* SrSc2HfO6 (space group Imm2), +1.5% biaxial strain in the (001) plane: HSEsol calculated E_gap 5.48 eV
* InAl2B3N6 (space group Amm2, No. 38): HSE06@PBE calculated E_gap 2.98 eV
* PbSnO3 (lead metastannate) (space group I4/m, No. 87), (001) biaxial strain, ε = -1%: PBEsol calculated E_gap 1.44 eV; vs lab value: unstrained PbSnO3 (Fd-3m): band gap = 2.8 eV (powder, UV-vis diffuse reflectance)
* Bi5Sb3 (space group R3m, No. 160), at 4.5 GPa: HSE06 calculated E_gap 0.00 eV
* In3B3P4As2 (space group Cm, No. 8): PBE (remark: doubtful: the gap is so narrow that the bands may be crossed or inverted) calculated E_gap 0.06 eV
* TiWCP (space group P-6m2, No. 187), uniaxial strain ε = +1% along [0001]: PBEsol calculated E_gap 0.00 eV
* ordered Ge0.75Si0.25 (space group P2/m, No. 10): PBEsol calculated E_gap 0.00 eV
* HfO2 (hafnium oxide) (space group P42/nmc, No. 137): LDA calculated E_gap 4.51 eV; vs lab value: HfO2 (phase not stated): band gap = 5.9 eV
* cubic double perovskite Sr2CaWO6: PBEsol calculated E_gap 2.84 eV; vs lab value: Sr2CaWO6 (double perovskite, P21/c): band gap = 3.51 eV (powder, optical gap quoted from earlier work)
* CuAu-ordered In0.5Ga0.5P (space group P-4m2, No. 115): HSE06 calculated E_gap 1.79 eV; vs lab value: In0.5Ga0.5P (phase not stated): band gap = 1.83 eV (p-type)
* ordered Zr0.5Ti0.5Te2, atomically thin sheet, strained +3% along both in-plane axes: WC calculated E_gap 0.00 eV
* ordered In0.5Ga0.5S0.25Se0.75 (space group P3m1, No. 156), (0001) biaxial strain, ε = +2%: HSE06@PBE calculated E_gap 0.85 eV
* ordered Mg0.5Zn0.5O (space group Pc, No. 7): HSE06@PBE calculated E_gap 3.72 eV; vs lab value: Mg0.5Zn0.5O (alloy, P63mc): band gap = 4.5 eV (film)
* HfSi5N8 (space group Pm, No. 6): HSE06@PBE calculated E_gap 4.36 eV
* Cd2ZnTe3 (space group Imm2, No. 44), uniaxial strain ε = +0.75% along [001]: r2SCAN calculated E_gap 1.26 eV
* Ag6InSn (space group Pmm2): PBEsol calculated E_gap 0.00 eV
* Zn3H4O5 (space group P-3m1): GW (G₀W₀@PBE) calculated E_gap 3.50 eV
* PbBe3O4 (space group P-62c, No. 190): r2SCAN calculated E_gap 3.69 eV
* CdAs (space group Pbca, No. 61), +1.6% (001) biaxial strain, out-of-plane dimension fixed: PBEsol (remark: doubtful: the gap is so narrow that the bands may be crossed or inverted) calculated E_gap 0.04 eV
* gamma-Ba4Ta2O9 (space group P63/m, No. 176), (0001) biaxial strain, ε = -2.4%: r2SCAN calculated E_gap 4.46 eV
* TiPtSi2 (space group Pm), +1% uniaxial strain along [100]: PBEsol calculated E_gap 0.00 eV
* Cu15Al4 (space group P4/mmm): PBE+D3(BJ) calculated E_gap 0.00 eV
* Pb3S2Se (space group P-3m1, No. 164): optB88-vdW calculated E_gap 0.45 eV
* MgPb2S2Se (space group Immm, No. 71), (001) biaxial strain, ε = -3.6%: WC (remark: doubtful: the gap is so narrow that the bands may be crossed or inverted) calculated E_gap 0.03 eV